Simulation summary

With HSE06, we obtain for TiHgCu2S4 (space group No. 121) a calculated E_g (direct) of 1.461 eV.
Calculations on ZnN6 (space group No. 5) (-3% biaxial (001) strain at constant perpendicular cell length) with mBJ yield a calculated E_g (direct) of 4.654 eV.
With LDA, we obtain for InTl2Br4Cl (space group No. 107) (same cell size and shape as Cs2InBr4Cl) a calculated E_g (direct) of 2.615 eV.
Calculations on HgCdBeSe3 (space group No. 156) with WC yield a calculated E_g (direct) of 0.204 eV.
With evGW@r²SCAN, we obtain for B-Ta2O5 (+2% biaxial (100) strain at constant perpendicular cell length) a calculated E_g (direct) of 5.418 eV. In experiments on unstrained Ta2O5 (Amm2), the band gap is 4.0 eV (powder, diffuse reflectance).
With HSE06, we obtain for Hg3AsCl2Br (space group No. 6) a calculated E_g (direct) of 1.089 eV.
Calculations on Zn3Al3Si2TaO14 (space group No. 150) with evGW0@r²SCAN yield a calculated E_g (direct) of 6.211 eV.
With WC, we obtain for Cr2PbSrO8 (space group No. 119) (same cell size and shape as SrCaCr2O8) a calculated E_g (direct) of 2.617 eV.